{"compound": "KNbO₃ (potassium niobium oxide)", "space_group": "Amm2", "system": "at 5 GPa", "experimental value": "KNbO3 (Amm2) at ambient pressure: volume = 12.94 Å³/atom (diffraction)", "method": "vdW-DF2", "cell volume per atom [Å^3/atom]": 13.4}